Task: estimate the LAK result for Ga3Sc5 (space group P63/mcm, no. 193).
Answer: net moment 0.00 μB per atom

As measured, Bi12GeO20 (I23) has a refractive index of 2.55.
Task: estimate the revPBE+D3 result for Bi12GeO20 (space group I23) (remark: of the electrons alone, at long wavelengths).
Answer: refractive index 2.53 and birefringence 0.000

In experiments on WNiO4 (P2/c), the highest zone-centre phonon is 887 cm⁻¹ (powder, Raman scattering).
Q: What does r2SCAN0 give for WNiO4 (space group P2/c, no. 13) (remark: without LO-TO splitting)?
A: The top optical phonon is 943 cm⁻¹.

Task: estimate the r2SCAN+D4 result for Hf3Si2 (space group P4/mbm, no. 127).
Answer: volume 17.8 Å³ per atom

Task: estimate the r2SCAN+rVV10 result for ScGdS3 (space group Pnma, no. 62).
Answer: spin moment of Gd 6.97 μB

Task: estimate the evGW0 result for Nb3KO8 (space group Cmcm, no. 63) (at the r²SCAN equilibrium geometry).
Answer: computed least direct gap 5.10 eV

Q: What does vdW-DF2 give for Ta4CaO11 (space group P6322, no. 182)?
A: The energy of formation is -3.29 eV per atom.

In experiments on TiCaSiO5 (C2/c), the bulk modulus is 131.4 GPa (titanite A2/a, isothermal, high-pressure A2/a phase, fit to data above 3.6 GPa, K' fixed at 4, high-pressure X-ray diffraction).
Q: What does PBEsol, Reuss's bound, as under hydrostatic pressure give for sphene (TiCaSiO5) (space group C2/c, no. 15)?
A: The bulk modulus is 124 GPa.

Q: What does HSE06+D3 give for Fe4CaSb12 skutterudite?
A: The energy of formation is -0.12 eV per atom.

Q: What does optB86b-vdW give for CrOCl (space group Pmmn)?
A: The volume is 15.7 Å³ per atom.

Task: estimate the rev-vdW-DF2 result for monoclinic CsH2PO4 (space group P21/m, no. 11).
Answer: elastic constant C33 39.6 GPa, elastic constant C44 10.3 GPa and elastic constant C66 9.5 GPa

Experiment gives Ni3Ti (P63/mmc) a formation enthalpy of -140 kJ/mol (DO24).
Task: estimate the HSE result for D024 Ni3Ti.
Answer: energy of formation -0.41 eV per atom

As measured, EuB6 (Pm-3m) has a C11 of 415 GPa (single crystal, 200 K, ultrasonic) and a C12 of 42 GPa (single crystal, 200 K, ultrasonic).
Task: estimate the PBE0 result for EuB6 (space group Pm-3m, no. 221).
Answer: isotropic shear modulus 117 GPa, isotropic Young's modulus 280 GPa, isotropic Poisson's ratio 0.198, elastic constant C11 446 GPa, elastic constant C12 9.2 GPa and elastic constant C13 9.2 GPa

Task: estimate the HSE06+D3 result for dhcp La (space group P63/mmc, no. 194).
Answer: elastic constant C33 58.0 GPa, elastic constant C44 15.1 GPa and elastic constant C66 15.7 GPa

Q: What does RPBE give for antifluorite Be2C?
A: The bulk modulus is 194 GPa.

Experiment gives YCsTe3O8 (R-3) a volume of 17.48 Å³/atom (298 K, diffraction).
Q: What does r2SCAN+D4 give for YCsTe3O8 (space group R-3, no. 148)?
A: The volume is 17.2 Å³ per atom.

Experimentally, GaRu (Pm-3m) has a = 3.01 Å (CsCl type).
Q: What does rVV10 give for B2 GaRu?
A: The lattice constant a is 3.052 Å.

In the lab, Zn2Zr (Fd-3m) shows a = 7.394 Å (MgCu2 type (C15)).
Task: estimate the revPBE+D3 result for C15 Zn2Zr (space group Fd-3m, no. 227).
Answer: lattice constant a 7.246 Å

Task: estimate the r2SCANh result for KB6 (space group Pm-3m).
Answer: volume 10.6 Å³ per atom

Experimentally, AgTe (Pnma) has a band gap of 0.73 eV (orthorhombic).
Q: What does PBE+D3 give for AgTe (space group Pnma)?
A: The computed least direct gap is 0.36 eV.

Task: estimate the HSE06+D3 result for cubic perovskite CsCaCl3 (space group Pm-3m).
Answer: volume 30.7 Å³ per atom

Experimentally, CdSe (P63mc) has a volume of 28.05 Å³/atom (diffraction).
Q: What does HSEsol give for zinc-blende CdSe?
A: The volume is 28.0 Å³ per atom.

In the lab, MgBaF4 (Cmc21) shows an optical gap of 9.5 eV (absorption onset from transmission and excitation spectra).
Q: What does PBE0 give for MgBaF4 (space group Cmc21, no. 36)?
A: The computed least direct gap is 10.00 eV.

In the lab, ZnSnAs2 (I-42d) shows a formation enthalpy of -58.6 kJ/mol, or -0.152 eV/atom.
Q: What does PBE0 give for chalcopyrite ZnSnAs2 (space group I-42d)?
A: The energy of formation is -0.26 eV per atom.

In experiments on AgMg (Pm-3m), the C44 is 51.7 GPa (beta', single crystal, 77 K).
Q: What does BEEF-vdW give for CsCl-type AgMg?
A: The elastic constant C33 is 75.0 GPa, the elastic constant C44 is 43.4 GPa and the elastic constant C66 is 43.4 GPa.

Experiment gives K2O2 (Cmce) a formation enthalpy of -494.1 kJ/mol (298.15 K).
Q: What does rev-vdW-DF2 give for K2O2 (space group Cmce, no. 64)?
A: The energy of formation is -1.21 eV per atom.

Task: estimate the BLYP result for MnGdO3 (space group Pnma, no. 62) (remark: in its own antiferromagnetic order).
Answer: net moment 0.00 μB per atom

Experiment gives VBiO4 (Pbcn) a volume of 13.51 Å³/atom (diffraction).
Q: What does HSE give for tetragonal scheelite VBiO4 (space group I41/a, no. 88)?
A: The volume is 12.7 Å³ per atom.

As measured, AlAgS2 (I-42d) has a = 5.707, c = 10.28 Å (chalcopyrite, 298 K).
Q: What does rev-vdW-DF2 give for chalcopyrite AlAgS2?
A: The lattice constant a is 5.717 Å and the lattice constant c is 10.396 Å.

Q: What does optB88-vdW give for η′-Sn5Cu6?
A: The elastic constant C33 is 120 GPa, the elastic constant C44 is 26.8 GPa and the elastic constant C66 is 32.6 GPa.

Q: What does HSE give for CuBaB2O5 (space group C2, no. 5) (remark: of the electrons alone, at long wavelengths)?
A: The refractive index is 1.70 and the birefringence is 0.180.

In the lab, Ir2Gd (Fd-3m) shows a = 7.55 Å (C15 Cu2Mg type).
Task: estimate the HSEsol result for Ir2Gd (space group Fd-3m, no. 227).
Answer: lattice constant a 7.493 Å